Simulation summary

Compound & Space group & System & Method & Remark & Result & expt. \\
\hline
Rh$_3$Bi$_2$S$_2$ (0001) surface & #166 & - & r²SCAN & - & surface energy σ 0.50 J/m2 & - \\
ordered Hg$_{0.25}$Cd$_{0.75}$Sb$_{0.75}$As$_{0.5}$P$_{0.75}$ & #4 & temperature: 300 & Boltzmann equation in PET-MAD, on a structure that the potential relaxed and DFT didn't & - & average phonon thermal conductivity at 300 K from Boltzmann transport with an ML potential 0.99 W/(m K); phonon thermal conductivity in the direction of highest conductivity at 300 K from Boltzmann transport calculations with an ML potential 1.09 W/(m K); lowest directional lattice thermal conductivity at 300 K from the Boltzmann transport equation with a machine-learning interatomic potential 0.88 W/(m K); lattice thermal conductivity anisotropy ratio κ$_{max}$/κ$_{min}$ at 300 K (BTE, machine-learned potential) 1.23; mean phonon thermal conductivity κ$_{ph}$ at 300 K for isotopically pure material (Boltzmann transport, machine-learned force field) 0.99 W/(m K); avg. phonon linewidth/frequency (300 K, BTE, ML potential) 2.20 % & - \\
Be$_3$TeSe$_2$ & #44 & temperature: 300 & r2SCAN+rVV10 & - & largest principal value of the r2SCAN BTE lattice thermal conductivity tensor at 300 K 58.50 W/(m K); average LTC at 300 K excluding isotope scattering, from r2SCAN Boltzmann transport calculations 80.08 W/(m K); 4-phonon to total scattering rate ratio for heat-carrying modes (phonon BTE, r2SCAN, 300 K) 6.1 %; Λ at κ$_{cum}$/κ$_L$ = 0.5 (r2SCAN phonon BTE, 300 K) 136.6 nm; κ$_L$ along a at 300 K (BTE, r2SCAN) 58.50 W/(m K); b-axis lattice thermal conductivity at 300 K from the Boltzmann transport equation with r2SCAN 40.25 W/(m K) & - \\
NaAg2 & Fd-3m & (311) surface & r²SCAN & - & surface energy σ 0.70 J/m2 & - \\
red lead (Pb$_3$O$_4$) & - & - & AMSET without the carriers' screening of phonons (r2SCAN's bands fitted to HSE06's, with spin-orbit coupling) & - & fraction of hole scattering due to polar phonons in the pure crystal at 900 K 98 %; AMSET peak σS² along the most favorable axis divided by σS² along the least favorable axis at equal p-type doping and 900 K 1.2; p-type PF_max (AMSET, best axis, 900 K) 3.4 μW/(cm K²); AMSET-predicted p-type electrical conductivity at a carrier density of 10¹⁹ cm⁻³ and T = 900 K 1 S/cm; hole mobility at p = 10¹⁹ cm⁻³ and 900 K (AMSET) 1 cm² V⁻¹ s⁻¹ & - \\
NaMnInF6 & P42nm & - & r2SCAN+U & - & density 4.10 g/cc; energy above the convex hull of competing phases -6 meV per atom & - \\
YSc$_2$ON$_2$ & #156 & - & r²SCAN & - & atomic volume 12.2 A^3/atom & - \\
GaVO$_4$ & #2 & - & r²SCAN & - & ΔH$_f$ -2.34 eV/atom & - \\
Hf4Ta3Mo4Os & P4/mmm & - & r²SCAN & - & modulus of elasticity in shear 49 GPa; modulus of elasticity 137 GPa & - \\
HfS$_2$ & #194 & - & HSE06+D3 & - & computed E$_{gap}$ 0.54 eV & HfS2 (P-3m1): band gap = 2.06 eV (an indirect gap, at 20 K, by optical transmittance and thermoreflectance, on a single crystal) \\
USi$_3$ & #221 & - & r²SCAN & - & computed E$_{gap}$ 0.00 eV & band gap = 0 eV (a metal, no gap) \\
ZnTiMoO6 & P-421m & - & r2SCANh & - & computed E$_{gap}$ 2.66 eV & - \\
AuCl & P42/ncm & - & r²SCAN & - & modulus of elasticity in shear 5 GPa; modulus of elasticity 13 GPa & - \\
NaTlSb$_4$ & #5 & - & r2SCAN+rVV10 & - & net magnetization 0.00 μB per atom & - \\
Pt$_{13}$V$_8$O$_{42}$ & #12 & - & r2SCAN+U & - & bulk elastic modulus 182 GPa & - \\
Ti2MoC3 & P63/mmc & (10-10) surface & r²SCAN & - & work function Φ 3.88 eV & - \\
LuBiCl$_6$ & #146 & - & r²SCAN & - & modulus of elasticity in shear 4 GPa; modulus of elasticity 11 GPa & - \\
BiCdO$_2$Br & #62 & - & HSE06+D3 & - & computed E$_{gap}$ 3.49 eV & BiCdO2Br (alloy, I4/mmm): band gap = 2.76 eV (nanostructure, diffuse reflectance) \\
Sc$_2$Si$_4$O$_{11}$ & #2 & - & r²SCAN & - & ε$_{inf}$ 3.06; frequency of the lowest Γ-point optical mode 53 1/cm; highest optical phonon frequency for q → 0 including the nonanalytic term 1228 1/cm & - \\
AgAlGeO4 & I-4 & - & HSE06 & - & computed E$_{gap}$ 3.36 eV & - \\
CaPo & #194 & temperature: 900, bands: hse06, carriers: electrons, doping: 19 & phonons at Γ and the response to a field (r2SCAN+rVV10) & - & static dielectric constant ε$_s$ (AMSET input) 12.1; ħω_po 24 meV & - \\
Tl$_2$LaBr$_5$ & #62 & - & r2SCAN+rVV10 & - & atomic volume 32.0 A^3/atom & - \\
AlBO$_3$ & #63 & - & DD-RSH-CAM & - & computed smallest vertical gap relative to the band gap E$_g$, both from DD-RSH-CAM 0.44 eV & - \\
ZnBeTe$_2$ & #122 & - & the Wannier-Mott model (on r2SCAN's masses and permittivity) & by the Wannier-Mott model & computed E$_b$ of the optical-gap exciton 0.07 eV & - \\
La3YW4B16 & Pm & - & HSE06 & - & computed E$_g$ (direct) 0.47 eV & - \\
Cs2BiSb & P212121 & - & HSE06 & - & computed E$_g$ (direct) 0.86 eV; computed energy gap including spin-orbit interaction 0.71 eV & - \\
In4S5 & C2/m & - & r2SCAN+rVV10, for the best-conducting or the mean polarisation & - & energy of the lowest-lying plasmon mode for the most conducting or the mean polarization 1.84 eV & - \\
NiCr$_2$O$_7$ (1 $\bar{1}$ 0) surface & #2 & - & r2SCAN+U & - & surface energy σ 0.33 J/m2 & - \\
CdBeTe$_2$ & #122 & - & r2SCAN+rVV10 & - & modulus of elasticity in shear 24 GPa; modulus of elasticity 63 GPa & - \\
Y2VO4(AsO4) & I-4m2 & - & r²SCAN & - & net magnetization 0.00 μB per atom & - \\
ScPt2In & Fm-3m & - & r²SCAN & - & density 13.02 g/cc; crystal binding energy relative to isolated atoms 5.44 eV/atom; total DOS at the Fermi energy 0.428 per eV per atom & - \\
LaBiFe$_2$O$_6$ & #146 & - & HSE06, on the structure from r2SCAN+U & - & ε$_{inf}$ 5.87 & - \\